Calculated properties

With MACE-MPA-0 (machine-learned potential), we obtain for Sn2Sc2O7 in Fd-3m, cubic a bulk modulus of 204 GPa. Calculations on WZ indium phosphide with vdW-DF-cx yield a bulk modulus of 63 GPa. As measured, InP (zincblende, F-43m) has a bulk modulus of 71.1 GPa (single crystal, 300 K, from measured elastic constants, ultrasonic wave velocities). Calculations on NiCoFe in I4mm, tetragonal with EAM (force field) yield a bulk modulus of 155 GPa. In the lab, NiCoFe (alloy, Fm-3m) shows a bulk modulus of 177 GPa (from single-crystal sound velocities). Calculations on CoCdSe2 in Cm, monoclinic with MACE-MPA-0 (machine-learned potential) yield a bulk modulus of 35 GPa. Calculations on Fe3TeO6 in R3, rhombohedral with PET-OMat-S (machine-learned potential) yield a bulk modulus of 119 GPa. With SevenNet-l3i5 (machine-learned potential), we obtain for BiKF4 in R-3m, rhombohedral a bulk modulus of 42 GPa. With PET-OMat-S (machine-learned potential), we obtain for Fe3Mo5Zr4 in C2/m, monoclinic a bulk modulus of 155 GPa. Calculations on InTaO2 in P-6m2, hexagonal with GGA-PBE yield a bulk modulus of 97 GPa. With MACE-MPA-0 (machine-learned potential), we obtain for Al3YO6 in R3, rhombohedral a bulk modulus of 184 GPa. With MACE-MPA-0 (machine-learned potential), we obtain for Ni9NbTaTi in P4mm, tetragonal a bulk modulus of 192 GPa. Calculations on Ge (germanium) in P43212, tetragonal with CHGNet 0.3.0 (machine-learned potential) (remark: doubtful: it relaxed to a cell whose proportions differ from the given one's by over 8%) yield a bulk modulus of 44 GPa. Experimentally, it has a bulk modulus of 76 GPa (Ge-III, st12, pressure derivative fixed at 5, compression). With PET-OMat-S (machine-learned potential), we obtain for SrAg2As2 in P4/nmm a bulk modulus of 61 GPa. Calculations on Li2TaSbO6 in P4/m with SevenNet-l3i5 (machine-learned potential) yield a bulk modulus of 144 GPa. With GGA-PBE, we obtain for Mg2PCl in P3m1, trigonal a bulk modulus of 49 GPa. Calculations on Hf2YKO6 in Fm-3m, cubic with MACE-MPA-0 (machine-learned potential) yield a bulk modulus of 164 GPa. Calculations on InAgLi2 in F-43m, cubic with PET-OMAD-S (machine-learned potential) yield a bulk modulus of 49 GPa. With PET-MAD-S 1.6 (machine-learned potential), we obtain for Nb4Ta2AsP5 in Cm, monoclinic a bulk modulus of 168 GPa. With GGA-PBE, we obtain for ScMgRbN2 in P-4m2, tetragonal a bulk modulus of 46 GPa. With SevenNet-0 (machine-learned potential), we obtain for Y4P3F3 in P2/m a bulk modulus of 72 GPa. With PBE+D3(BJ), we obtain for CsCl-type LiAg a bulk modulus of 54 GPa. Calculations on BiInAgNi3 in P3m1, trigonal with PET-OMat-S (machine-learned potential) yield a bulk modulus of 106 GPa. Calculations on Li2CaSiO4 (lithium calcium silicate) in P3121, trigonal with rigid-ion Morse (force field) yield a bulk modulus of 97 GPa. Calculations on rock-salt barium oxide with r²SCAN yield a bulk modulus of 75 GPa. Experimentally, BaO (Fm-3m) has a bulk modulus of 70.7 GPa (298 K, adiabatic). With GGA-PBE, we obtain for half-Heusler FeTaSb a bulk modulus of 174 GPa.